Simulation summary

1. ZnCdGeSiO6 (space group R3): r2SCAN V/N 10.2 Å3/atom
2. cubic NiNbSi (space group F-43m), -0.75% biaxial strain in the (111) plane: PBE V/N 15.1 Å3/atom
3. rhombohedral MgI2 (space group R-3m), -2.4% biaxial strain in the (0001) plane: PBE+D4 V/N 32.6 Å3/atom [lab value: unstrained MgI2 (P-3m1): volume = 34.18 Å³/atom (150 K, diffraction)]
4. rhombohedral TiNaNBr (space group R3m), +3% biaxial strain in the (0001) plane: PBEsol V/N 16.6 Å3/atom